In experiments on unstrained Ga2PAs (alloy, F-43m), the band gap is 2.0 eV (300 K). Calculations on Ga2PAs [P3m1] (+1.5% biaxial strain in the (0001) plane) with WC yield a calculated band gap of 0.6 eV.
Calculations on Hg2SSe [R-3m] (on the lattice of Pb2SSe) with PBE yield a density of states within about 0.2 eV of the Fermi level of 0.615 states/eV per atom, a mean Fermi velocity of 3.978 10⁵ m/s, an elastic constant C11 of 26.70 GPa, an elastic constant C12 of 13.74 GPa, an elastic constant C13 of 3.76 GPa and an elastic constant C33 of 36.69 GPa.
With PBE, we obtain for Pb3AgLa5 [P6_3/mcm] (+1.6% biaxial strain in the (10-10) plane) an energy relative to the unstrained cell of 3.467 meV/atom and a mean in-plane stress, positive in tension of 1.049 GPa.
With GFN1-xTB (tight binding), we obtain for MoWS3Se [P3m1] a hole mass (harmonic mean over directions) of 0.671 m_e.
With PBEsol, we obtain for SnHfO4 [Cmmm] (+2.4% uniaxial strain along [100], other dimensions held) an energy relative to the unstrained cell of 7.943 meV/atom and a uniaxial stress, positive in tension of 8.775 GPa.
Calculations on MgZrO3 [R3c] with PBE (remark: without LO-TO splitting) yield a highest zone-center phonon frequency of 716 cm⁻¹.
Calculations on Na6AsPO8 [P23] (at 7.5 GPa) with PBEsol yield a mean electron effective mass of 0.47 electron masses.
Calculations on a 2D sheet of titanium(II) chloride (on the lattice of TiS2) with LDA yield a work function of 4.2 eV.
Calculations on Ta2Nb2Si3Ge [Pm] (+0.75% biaxial strain in the (001) plane) with PET-OMat-S (machine-learned potential) yield a volume of 17 Å³ per atom.
With HSE06, we obtain for AlGaPSb [Pmm2] (remark: doubtful: the step to a band edge, which was taken from another method's bands, may not hold here) a calculated band gap of 1.0 eV.
Experiment gives S (orthorhombic, Fddd) a bulk modulus of 7.7 GPa. Calculations on elemental sulfur [Pm-3m] with PET-OMAD-S (machine-learned potential) yield a bulk modulus of 86 GPa.
Calculations on InBNP [R3m] with PET-OMat-S (machine-learned potential) yield a volume of 14 Å³ per atom.
Experiment gives unstrained LaAg2In (Fm-3m) a volume of 22.90 Å³/atom (diffraction). Calculations on LaAg2In [Fm-3m] (+3% biaxial strain in the (110) plane) with vdW-DF-C09 yield a volume of 23 Å³ per atom.
Experimentally, GdB6 (Pm-3m) has a Young's modulus of 209 GPa (polycrystal, 96.7% dense), a C11 of 467 GPa (single crystal, 200 K, ultrasonic), a C12 of 51 GPa (single crystal, 200 K, ultrasonic) and a C44 of 42 GPa (single crystal, 200 K, ultrasonic). Calculations on gadolinium hexaboride [Pm-3m] with MACE-MPA-0 (machine-learned potential) yield a shear modulus (Hill average) of 76.97 GPa, a Young's modulus (Hill average) of 200.8 GPa, an elastic constant C11 of 381.6 GPa, an elastic constant C12 of 66.18 GPa and an elastic constant C44 of 45.48 GPa.
With PBEsol, we obtain for RhCuAl2 [P4/mmm] a bulk modulus of 164 GPa.
With r2SCAN, we obtain for SnSi4Ge5 [I-4] (-1% uniaxial strain along [001]) a volume of 22 Å³ per atom.
With MACE-MPA-0 (machine-learned potential), we obtain for MoWN2 [Pmm2] (-3.6% uniaxial strain along [001]) a volume of 10 Å³ per atom.
Calculations on HfMgAs2 [I-42d] with GLLB-SC yield a mean electron effective mass of 0.80 electron masses.
Calculations on Hf2BaSrO6 [P4/mmm] with PBE yield a mean electron effective mass of 0.48 electron masses.
Calculations on AlIn2P2As [P3m1] (+1.5% biaxial strain in the (0001) plane) with LDA yield a calculated band gap of 0.6 eV.
With SCAN, we obtain for ReSSe [P-3m1] (remark: doubtful: it includes the strain energy of another functional's geometry) a formation energy of -0.2 eV per atom.
Calculations on rock-salt tantalum(IV) carbide with PBE (remark: without LO-TO splitting) yield a highest zone-center phonon frequency of 545 cm⁻¹.
With PBE, we obtain for VHI [P63/mmc] (at 8 GPa) a density of states within about 0.2 eV of the Fermi level of 1.040 states/eV per atom, a spin polarisation near the Fermi level of 100 % and a largest spin moment on one atom of 2.407 μB.
With r2SCAN, we obtain for Pb2HgB2O6 [R-3m] a mean electron effective mass of 0.42 electron masses.